Calculated properties

TiIr5 [F-43m] by DFT (LDA) -> calculated Eg 0.00 eV
SrPt2As [I-42d] by DFT (r2SCAN) -> crystal density 8.693 g/cm³, ⟨dNN⟩ 2.642 Å, lattice constant a 5.108 Å, c-axis length 16.18 Å, average distance from the Sr site to its 12 nearest neighbors 3.539 Å
GeCl4 [C2/c] by HSE06+D3 (remark: doubtful) -> direction-averaged hole mass mh (harmonic mean) 5.428 m_0
Mn2IrCo2PdGa2 [P-4m2], -1.2% biaxial strain in the (001) plane by DFT (r2SCAN) -> lattice constant a 4.160 Å, c-axis length 6.006 Å, crystal density 10.64 g/cm³, ⟨dNN⟩ 2.559 Å, distance from palladium to the closest atom in its first coordination shell 2.569 Å, distance from palladium to the furthest atom in its first coordination sphere 2.578 Å
WSe2 [P-6m2], +3% biaxial strain in the (0001) plane, other dimensions held by r2SCAN+rVV10 -> direction-averaged hole mass mh (harmonic mean) 0.810 m_0, energy relative to the unstrained structure 26.59 meV atom⁻¹, ⟨σ∥⟩ (tension positive) 6.338 GPa [lab value: WSe2 (single layer, P63/mmc): hole mass = 0.54 m_e (monolayer, film, ARPES)]
CsAlTe2 [Immm], at 6 GPa by hybrid DFT (HSE06) -> distance from cesium to the furthest atom in its first coordination sphere 3.756 Å, volume change -26.54 %
Ar [Fm-3m], at 4 GPa by rVV10 -> ν_VRH 0.333 [lab value: Ar (solid, Fm-3m) at ambient pressure: Poisson's ratio = 0.261 (76.8 K, Hill average of single-crystal elastic constants)]
ZrNbSi2Sb2 [P4mm] by PET-OMAD-S (machine-learned potential) -> elastic stiffness coefficient c44 94.93 GPa, ν_VRH 0.216, longitudinal wave velocity of the polycrystalline aggregate 5.749 km/s, transverse sound velocity vt of the polycrystalline aggregate 3.459 km/s, Debye temperature from elastic wave velocities 428.2 K
NbSn2 [P6422] by MACE-MPA-0 (machine-learned potential) -> mean atomic volume 20.6 Å^3/atom [lab value: NbSn2 (Fddd): volume = 22.12 Å³/atom (diffraction)]
Ta2AgO6 [P-1] by DFT (LDA) (remark: doubtful: a missing or small moment may come from starting with too little spin, or none) -> calculated Eg 0.00 eV
LaY2B6 [R-3m], +2% biaxial strain in the (0001) plane by mBEEF (remark: doubtful) -> energy relative to the unstrained structure 6.811 meV atom⁻¹
Cs2KRbMg2Cd2Sb4 [Fmm2], +2.4% uniaxial strain along [100] by LAK -> calculated min. direct gap 0.593 eV